Computed values

| Formula | Symmetry | Case | measured | Theory | Remark | Result |
|---|---|---|---|---|---|---|
| NbP | Fm3̄m | - | - | DFT-LDA | doubtful | electronic density of states near the Fermi level (within about 0.2 eV) 0.706 states/eV per atom; average Fermi velocity 6.890 10⁵ m/s |
| Sr₃HfTi₂O₉ | P3̄m1 | -1.5% biaxial strain in the (0001) plane | - | mBJ | - | computed band gap Eg 3.37 eV |
| Cs2GeCl3I3 | R3m | - | - | SevenNet-l3i5+D3(BJ) (machine-learned potential) | - | volume per atom 36.4 Å³/atom |
| InAlPAs | R3m | - | - | PBE0 | - | computed Eg^dir 2.221 eV |
| HfSnSi₂O₈ | P2 | - | - | MACE-MPA-0+D3(BJ) (machine-learned potential) | - | formation enthalpy -2.71 eV per atom |
| FeO | I4̄m2 | at 1.5 GPa | - | revPBE | - | magnetic moment 0.00 μB per atom |
| AlSc₄InN₆ | C2/m | - | - | r²SCAN | - | hole effective mass mh* harmonically averaged over directions 0.516 m_e |
| ordered PbTe₀.₇₅Se₀.₂₅ | Pm3̄m | -2% uniaxial strain along [110] | - | PET-MAD-S 1.6 (machine-learned potential) | - | elastic strain energy 1.324 meV per atom; uniaxial stress (+ tensile, − compressive) -0.650 GPa |
| In₃P₂Sb | I4̄m2 | - | - | WC | - | GH 25.93 GPa; E_VRH 67.60 GPa; elastic stiffness constant C11 97.98 GPa; elastic stiffness constant C12 29.94 GPa; elastic stiffness constant C13 45.23 GPa; elastic stiffness constant C33 79.93 GPa |
| CrFeSb₂ | P3̄m1 | - | - | MACE-MPA-0 (machine-learned potential) | - | formation enthalpy 0.08 eV per atom |
| δ-HAlO₂ | Pmn2₁ | - | volume = 7.05 Å³/atom (diffraction) | PBEsol+D3(BJ) | - | volume per atom 6.9 Å³/atom |
| Ba₂TiTaO₆ | P4/mmm | - | - | DFT-LDA | - | electronic density of states near the Fermi level (within about 0.2 eV) 0.229 states/eV per atom |